According to DFT (PBEsol), tetragonal ClHYb in P4/nmm has a non-f band gap (PBEsol, valence from the Hubbard-I limit) of 4.1 eV. At the r2SCAN+rVV10 level, a (331) slab of cubic LiNiIn2 intermetallic in Fm-3m (no spin) shows a surface energy of 1.05 J/m². At the r2SCAN meta-GGA level, monoclinic As2O7Zr in C2/c shows an E_form of -2.04 eV/atom. According to PBEsol Born-Oppenheimer dynamics, the Tl recoil in GaAs under −0.25% strain has a displacement threshold T_d of 8.11 eV. According to drift-diffusion with HSE06 capture coefficients and PBE+U band edges corrected to HSE06, the Li–O pair in the 400 nm Ga18In18N36 layer doped at 3×10¹⁷ cm⁻³ has an open-circuit photovoltage of 1.14 V. According to r2SCAN meta-GGA, Pr3ZnPO4 in R-3m has a mean atomic volume of 17.3 Å³/atom. According to the free ion's multiplets, monoclinic NpBi2 intermetallic in P21/m has an effective magnetic moment of the free f ion at 300 K of 2.9 μB. At the r2SCAN meta-GGA level, cubic CTi2 shows a mean atomic volume of 13.3 Å³/atom. According to the Bethe-Salpeter equation (on r2SCAN's bands), cubic sodium platinum hydride Na2PtH6 in Fm-3m (gap: HSE06) has a lowest singlet exciton binding energy from the Bethe–Salpeter equation of 0.949 eV, a first bright exciton energy above S_1 of 314 meV, a total oscillator strength per unit volume of the lowest-energy bright exciton of 13.33 per nm³, an oscillator strength f of the lowest-energy bright exciton, maximized over light polarization of 13.3 per nm³ and an energy of the lowest singlet exciton relative to the lowest triplet of 642.2 meV. At the VASP (PBEsol) level, Al-doped 4H-SiC (10^20.4 cm⁻³) grown at 2100 °C with an anion share of 0.8 (remark: in holes, at the solubility limit) shows a doping limit in cm⁻³ (log10) of 20.59. According to r2SCAN meta-GGA, LaIrSi3 in I4mm has a mean atomic volume of 18.1 Å³/atom. In the lab, LaIrSi3 (I4mm) shows a volume of 17.99 Å³/atom (diffraction). At the r2SCAN meta-GGA level, a H interstitial defect in hexagonal zirconium tantalum boride ZrTa2B6 in P6/mmm shows a binding energy (BE) of one additional H atom of -2.32 eV, a partial atomic volume of a single added H atom of 2.9 Å^3 and a change in total magnetization of the cell upon insertion of one H atom of 0.00 μB. At the DD-r2SCANH level, rhombohedral scandium aluminum oxide ScAlO3 in R3c shows a computed band-gap energy of 7.87 eV. At the r2SCAN meta-GGA level, Si: the Si(001) surface with 1 C, 3 O and 2 H added, structure 1b7bcd shows an energy relative to the starting structure of -0.79 eV. According to PBE hop and exchange barriers with kinetic Monte Carlo, Cu on Pd(100) (strain −2%, substrate temperature 380 K, deposition rate 0.5 ML/s) has a share of atoms swapped into the seed layer of 0.0 %. At the HSE06 hybrid DFT level, LiBO2 in I-42d shows a computed minimum direct energy gap of 9.29 eV. Experimentally, LiBO2 (P21/c) has an optical gap of 7.56 eV (vacuum-UV transmission cutoff). According to r2SCAN+rVV10, tetragonal OSb2Yb4 in I4/mmm has a mean atomic volume of 24.2 Å³/atom. At the r2SCAN meta-GGA level, tetragonal Y5Ni2Bi intermetallic in I4/mcm shows an E_form of -0.48 eV/atom. At the r2SCAN meta-GGA level, rhombohedral B2O6RbTa in R-3m shows a density of 4.85 g/cm^3, an E_hull (compound itself excluded from the hull) of 11 meV atom⁻¹ and an E_coh per atom of 6.58 eV/atom. According to a calculation of Ce³⁺'s light (PBEsol ΔSCF and a learned potential's force constants), hexagonal MgN7Si4Y in P63 has a spectral width of each of the two Ce³⁺ luminescence bands at T = 300 K of 386 meV. According to r2SCAN meta-GGA, NbNi2Si2 in I4/mmm has an E_form of -0.60 eV/atom. At the DFT (PBE) level, CsCaAl5Ge3 in P4mm shows a density of 3.58 g/cm^3, an E_hull (compound itself excluded from the hull) of 27 meV atom⁻¹, an E_coh per atom of 3.32 eV/atom and a total density of states (TDOS) at E_F of 0.24 per eV per atom. At the learned potential, on a structure that it relaxed and DFT didn't level, a (010) slab of orthorhombic NdNiIn2 intermetallic in Cmcm shows a ΔE_ads of H* (MLFF energy, MLFF-optimised geometry) of -0.29 eV, an E_ads(CH3) from MLIP relaxation of 0.47 eV and a hydrogen adsorption energy minus CH3 adsorption energy, relaxed and evaluated with a machine-learning interatomic potential of -0.76 eV. At the DFT code (r2SCAN) level, Be-doped BAs (10^18.45 cm⁻³) grown at 900 °C with an anion share of 1 (remark: in holes, at the solubility limit) shows a doping limit in cm⁻³ (log10) of 19.52.